Simulation summary

Formula & Symmetry & System & Theory & Remark & Result & measured \\
\hline
zinc-blende GeC & F-43m & - & DFT-PBE & - & ΔE$_{mix}$ vs. Fd$\bar{3}$m Ge and Fd$\bar{3}$m C 377.7 meV per atom & - \\
antifluorite sodium selenide & - & -3% uniaxial strain parallel to [001] & DFT-PBEsol & - & lowest optical phonon frequency at Γ (imaginary shown as negative) 160.2 cm-1; direction-averaged lattice contribution to the thermal conductivity at 300 K 4.626 W/(m·K); lattice thermal conductivity perpendicular to the c axis at 300 K 4.675 W/(m·K); lattice thermal conductivity κ$_L$ along c at 300 K 4.527 W/(m·K); isotopically pure lattice thermal conductivity κ$_{pure}$ at 300 K, averaged over x, y and z 4.678 W/(m·K) & - \\
Ga3NP2 & I-4m2 & +0.75% biaxial strain in the (001) plane & PET-OMat-S (machine-learned potential) & - & volume per atom 17.6 A^3/atom & - \\
GaAl2PAs2 & P3m1 & - & DFT (LDA) & - & computed bandgap energy 1.23 eV & - \\
tetragonal magnesium hydride & - & - & DFT (LDA) & without LO-TO splitting & highest Γ-point phonon frequency 1504 cm-1 & - \\
beta-SrCN2 & R-3m & -0.8% biaxial strain in the (0001) plane & DFT-PBEsol & - & ε$_⊥$ (normal to the (0001) plane) 0.534 % & - \\
SnGe & No. 216 & - & DFT (LDA) & without LO-TO splitting & highest Γ-point phonon frequency 239 cm-1 & - \\
NaNCS & No. 160 & - & DFT-r2SCAN & - & volume per atom 19.4 A^3/atom & NaNCS (Pnma): volume = 19.36 Å³/atom (diffraction) \\
strontium subnitride & No. 166 & constrained to the Ca$_2$N lattice & DFT-r2SCAN & - & (ρλ)_ab 22.57 10⁻¹⁶ Ω m²; ρλ figure of merit for c-axis transport 105.6 10⁻¹⁶ Ω m² & - \\
ZrNb2C & P63/mmc & - & MS2 & - & computed bandgap energy 0.00 eV & - \\
hcp lithium metal & No. 194 & +3% uniaxial strain parallel to [0001] & DFT-PBE & - & computed bandgap energy 0.00 eV & unstrained Li (phase not stated): band gap = 0 eV (a metal, no gap) \\
HfIr3 & Pm-3m & - & PET-MAD-S 1.6 (machine-learned potential) & - & volume per atom 15.4 A^3/atom & volume = 15.23 Å³/atom (diffraction) \\
TiAg & No. 164 & - & DFT-PBEsol & - & ρ(300 K) 82.4 micro-ohm cm & - \\
antimony monoiodide & No. 194 & - & MACE-MPA-0 (machine-learned potential) & - & E$_{form}$ 0.21 eV atom⁻¹ & - \\
In$_3$BN$_4$ & No. 215 & - & DFT-PBEsol & - & volume per atom 12.4 A^3/atom & - \\
ScAgSe$_2$ & No. 164 & +1.5% isotropic strain within the (0001) plane & AM05 & - & harmonic mean of the directional hole effective masses 0.243 m_e; strain energy per atom 3.345 meV per atom; average in-plane stress (tensile positive) 1.668 GPa & - \\